With revPBE, we obtain for hcp Li (P6₃/mmc, no. 194) a theoretical E_g of 0.00 eV. As measured, Li (phase not stated) has a band gap of 0 eV (a metal, no gap).

Calculations on ordered Ge₀.₂₅Si₀.₇₅O₂ (P-4, no. 81) (biaxially strained by +0.5% in the (001) plane) with DFT-r2SCAN yield a theoretical E_g of 5.91 eV.

With PET-OMat-S (machine-learned potential), we obtain for NbOs₂ (Fd-3m, no. 227) a polycrystalline longitudinal sound velocity of 5.135 km/s, a v_t (polycrystal) of 2.405 km/s and a Debye temperature derived from elastic moduli of 318.2 K.

With DFT (LDA), we obtain for LiNbO₃ (C2/m, no. 12) (under uniaxial strain of +0.8% in the [010] direction) a mean atomic volume of 11.4 Å^3/atom. When unstrained LiNbO3 (R3c) is measured, the volume is 10.62 Å³/atom (293 K, diffraction).

With DFT-PBEsol, we obtain for In5GaNAs5 (Cm) (-0.75% uniaxial strain along [001]) an E_strained − E_unstrained of 0.252 meV/atom and a uniaxial stress (tension positive) of -0.406 GPa.

With DFT-PBEsol, we obtain for PtPdSi (Amm2, no. 38) (biaxially strained by -0.8% in the (001) plane) a mean atomic volume of 14.1 Å^3/atom.

With rev-vdW-DF2, we obtain for CuCrNI (R3m) (at 2 GPa) (remark: not the ground state) a mean atomic volume of 16.9 Å^3/atom.

With DFT-PBEsol, we obtain for GaSb (I-4m2, no. 119) (at a pressure of 0.5 GPa) a near-Fermi-level density of states (DOS, window half-width ≈ 0.2 eV) of 0.378 states/eV per atom and a ⟨v_F⟩ of 12.34 10⁵ m/s.

With PBE0@PBE, we obtain for La₅LuO₉ (P3m1, no. 156) a theoretical minimum vertical band gap of 6.558 eV.

Calculations on SrMgS₂ (R-3m, no. 166) (under uniaxial strain of -1% in the [11-20] direction) with HSE06@PBE yield a theoretical E_g of 3.71 eV.

With rev-vdW-DF2, we obtain for Li₅PS₄Cl₂ (Amm2, no. 38) a directionally averaged hole effective mass (harmonic mean) of 1.395 m_e.

With revTPSS, we obtain for Mg10TlPb (C2) a near-Fermi-level density of states (DOS, window half-width ≈ 0.4 eV) of 0.412 states/eV per atom.